Calculations on tetragonal Mn₆ZnGaC₂ in P4/mmm with GGA-PBEsol yield a cell length a of 3.770 angstrom, a lattice parameter c of 7.592 angstrom, a crystallographic density Dx of 7.521 g/cm³ and an average nearest-neighbour interatomic distance of 2.041 angstrom.
With r²SCAN, we obtain for triclinic ZrSi₂GeO₈ in P1̄ (external pressure of 12 GPa) a cell length a of 4.359 angstrom, a b lattice parameter of 5.134 angstrom, a lattice parameter c of 5.139 angstrom, a crystallographic density Dx of 5.390 g/cm³, an average nearest-neighbour interatomic distance of 1.787 angstrom and a Zr-site bond length averaged over the 6 nearest neighbours of 2.043 angstrom.
With GGA-PBE, we obtain for tetragonal ordered SrHf₀.₅Ti₀.₅O₃ in P4/mmm a cell length a of 4.065 angstrom, a lattice parameter c of 8.055 angstrom, a crystallographic density Dx of 6.208 g/cm³, an average nearest-neighbour interatomic distance of 2.152 angstrom, a smallest first-neighbour distance of hafnium of 2.032 angstrom and a maximum first-shell bond length around hafnium of 2.099 angstrom.
Calculations on orthorhombic Eu₂CrC₂ in Pnma with PBE+U yield a cell length a of 6.569 angstrom, a b lattice parameter of 5.283 angstrom and a lattice parameter c of 11.23 angstrom.
With GGA-PBE, we obtain for rhombohedral La₂Au₄AgPb in R3̄m a cell length a of 5.132 angstrom, a lattice parameter c of 25.23 angstrom, a crystallographic density Dx of 11.95 g/cm³, an average nearest-neighbour interatomic distance of 3.071 angstrom, a smallest first-neighbour distance of silver of 3.028 angstrom and a maximum first-shell bond length around silver of 3.112 angstrom.
Calculations on trigonal GeBi₃SbSe₇ in P3m1 with rev-vdW-DF2 yield a cell length a of 4.118 angstrom, a lattice parameter c of 22.43 angstrom, a crystallographic density Dx of 6.929 g/cm³ and an average nearest-neighbour interatomic distance of 2.875 angstrom.
Calculations on orthorhombic In₂NP in Pmc2₁ with GGA-PBE yield a cell length a of 3.881 angstrom, a b lattice parameter of 6.743 angstrom, a lattice parameter c of 6.345 angstrom, a crystallographic density Dx of 5.492 g/cm³ and an average nearest-neighbour interatomic distance of 2.298 angstrom.
Calculations on Ruddlesden–Popper La₂Ag₂Ti₃O₁₀ with LDA yield a cell length a of 3.795 angstrom, a lattice parameter c of 27.84 angstrom, a crystallographic density Dx of 6.601 g/cm³, an average nearest-neighbour interatomic distance of 1.977 angstrom, a smallest first-neighbour distance of oxygen of 1.737 angstrom and a maximum first-shell bond length around oxygen of 1.949 angstrom. Measurements on it find a = 3.825, c = 28.884 Å (diffraction).
With GGA-PBE, we obtain for tetragonal SrC2 in I4/mmm (+3% uniaxial strain along [110]) a cell length a of 4.169 angstrom, a lattice parameter c of 6.792 angstrom, a crystallographic density Dx of 3.144 g/cm³, an average nearest-neighbour interatomic distance of 1.763 angstrom, a smallest first-neighbour distance of carbon of 1.262 angstrom and a maximum first-shell bond length around carbon of 1.262 angstrom. As measured, unstrained SrC2 (CaC2 type, I4/mmm) has a = 4.12, c = 6.72 Å. As measured, unstrained SrC2 (tetragonal, I4/mmm) has a density of 3.2 g/cm³.
Calculations on orthorhombic Ca₂In₂O₅ in Ima2 (under biaxial strain of -1% in the (001) plane) with GGA-PBE yield a cell length a of 15.08 angstrom, a b lattice parameter of 5.873 angstrom, a lattice parameter c of 5.864 angstrom, a crystallographic density Dx of 4.986 g/cm³, an average nearest-neighbour interatomic distance of 2.137 angstrom and a smallest first-neighbour distance of indium of 2.048 angstrom.
Calculations on tetragonal LiOH in P4/nmm with PBE+D3(BJ) yield a cell length a of 3.512 angstrom, a lattice parameter c of 4.094 angstrom, a crystallographic density Dx of 1.575 g/cm³ and an average nearest-neighbour interatomic distance of 1.294 angstrom. Measurements on it find a = 3.56, c = 4.34 Å (tetragonal) and a density of 1.45 g/cm³ (tetragonal).
With PBE+D3(BJ), we obtain for trigonal ordered W₀.₅Mo₀.₅S₁.₅Se₀.₅ in P3m1 (-1.5% axial strain in the [11̄00] direction) a cell length a of 3.149 angstrom, a lattice parameter c of 24.60 angstrom, a crystallographic density Dx of 7.089 g/cm³, an average nearest-neighbour interatomic distance of 2.414 angstrom, a smallest first-neighbour distance of tungsten of 2.395 angstrom and a maximum first-shell bond length around tungsten of 2.527 angstrom.